Computed values

Crystal  Space group  Case  Functional  Remark  Result  experiment
Al6Co2Rh3Ru  P4/mmm, tetragonal  -  r2SCAN  -  density of electronic states g(E) within roughly 0.4 eV on either side of the Fermi level 0.290 states/eV per atom; spin polarisation of the electronic states near the Fermi level 14.84 %; highest spin magnetic moment among all atomic sites 0.610 Bohr magnetons  -
Zn3PtRhIrY3  P3, trigonal  neutral Rh interstitial, 27-atom supercell, referenced to the pure elements  PBEsol  -  E_form 1.4 eV  -
WTi4Ge3(101) slab  I4/mcm, tetragonal  film thickness 4.5 Å  HSE12s  doubtful: it includes the strain energy of another functional's geometry  surface energy per unit area 2.0 J/m²  -
brookite titanium dioxide(010) slab  Pbca, orthorhombic  film thickness 4.6 Å  Buckingham (force field)  -  surface energy per unit area 2.1 J/m²  TiO2 (brookite, Pbca): mean surface energy 1 J/m² (calorimetry)
Hf4NiGe  I422  (100) surface, 6.5 Å film  PBEsol  -  computed band gap Eg 0.0 eV  -
Al3Ag4  P1, triclinic  -  r2SCAN  -  density of electronic states g(E) within roughly 0.4 eV on either side of the Fermi level 0.289 states/eV per atom  -
TaAl  I41/amd  (001) surface, 10.7 Å film  HSE06  doubtful: it includes the strain energy of another functional's geometry  surface energy per unit area 1.9 J/m²  -
BaTeSe2  P4mm, tetragonal  -  HSE06  -  density of electronic states g(E) within roughly 0.4 eV on either side of the Fermi level 0.173 states/eV per atom  -
Sn2La2Sr  P4/mbm, tetragonal  -  AM05  -  density of electronic states g(E) within roughly 0.2 eV on either side of the Fermi level 0.800 states/eV per atom  -
Cd4RbP2As  R-3m, rhombohedral  neutral vacancy on the Rb sublattice, 32-atom supercell  BEEF-vdW  -  computed highest occupied to lowest unoccupied eigenvalue gap 0.000 eV  -
Mn2Sr2BaSi4O14  C2, monoclinic  -  optPBE-vdW  -  highest spin magnetic moment among all atomic sites 3.621 Bohr magnetons  -
2H-silver aluminate  -  Nb at the Al position, 1 in every 8 substituted  optB86b-vdW  -  computed max. energy gap near EF 0.540 eV; computed highest occupied to lowest unoccupied eigenvalue gap 0.473 eV  undoped AgAlO2 (Pna21): band gap 2.83 eV
In4PdLa(110) slab  Cmcm, orthorhombic  film thickness 8.8 Å  HSE06  -  workfunction 3.6 eV  -
Fe3Ta2La  P4/mmm, tetragonal  -  HISS  -  computed band gap Eg 0.0 eV  -
body-centered cubic gold  -  Sn on a lattice site, 1 in every 54 substituted  HSE06  -  density of electronic states g(E) within roughly 0.4 eV on either side of the Fermi level 0.268 states/eV per atom  -
Zr2BiNaO6  R3, rhombohedral  Sn at the Bi position, 1 in every 4 substituted  PBEsol  -  total spin magnetic moment of the cell 1 Bohr magnetons; highest spin magnetic moment among all atomic sites 0.209 Bohr magnetons  -
Al3Ru4Mo  P4/mmm, tetragonal  neutral vacancy on the Mo sublattice, 32-atom supercell, referenced to the pure elements  optB88-vdW  doubtful: it includes the strain energy of another functional's geometry  E_form 3.3 eV  -
VTi3C2P2  P3m1, trigonal  neutral P on the C site (next to 3 Ti and 3 V), 32-atom supercell  HSE06  -  density of electronic states g(E) within roughly 0.4 eV on either side of the Fermi level 0.293 states/eV per atom  -
BaNiO3  P63mc  -  evGW0@r²SCAN  -  computed band gap Eg 3.4 eV  -
Ba4As2O(100) slab  I4mm, tetragonal  film thickness 10.1 Å  r2SCAN  -  ionisation energy 2.0 eV  -
MoLa2O6  P21/c, monoclinic  Nb at the Mo position, 1 in every 4 substituted  r²SCAN-L  -  computed max. energy gap near EF 2.423 eV; computed highest occupied to lowest unoccupied eigenvalue gap 0.029 eV  undoped MoLa2O6 (I-42m): band gap 3.65 eV (powder, absorption edge from reflection spectrum)
ZrTl2Se3(010) slab  P21/m, monoclinic  film thickness 4.0 Å  HSE06  -  surface energy per unit area 0.2 J/m²  -
ZrMgN2  Pnma, orthorhombic  -  PBEsol  -  computed max. energy gap near EF 1.336 eV; computed highest occupied to lowest unoccupied eigenvalue gap 1.336 eV  -
CrZrB  P4/nmm, tetragonal  neutral vacancy on the Cr sublattice, 24-atom supercell  HSE03  -  density of electronic states g(E) within roughly 0.4 eV on either side of the Fermi level 0.644 states/eV per atom  -